Q: What does rev-vdW-DF2 give for W2Mo2S5Te3 [P3m1] (-1.6% uniaxial strain along [11-20])?
A: The cell volume per atom is 20.2 Å³ per atom.

Task: estimate the rVV10 result for C14H10Cl4FeO2S7 [P-1] (external pressure of 4 GPa) (remark: doubtful: the cell isn't fully relaxed).
Answer: cell volume per atom 12.0 Å³ per atom
Experiment gives C14H10Cl4FeO2S7 (P-1) at ambient pressure a volume of 14.71 Å³/atom (296 K, diffraction).

Task: estimate the DFT (r2SCAN) result for Nb2Mo5 [R-3m].
Answer: cell volume per atom 16.3 Å³ per atom

Q: What does rev-vdW-DF2 give for TiSTe [P3m1]?
A: The cell volume per atom is 23.3 Å³ per atom.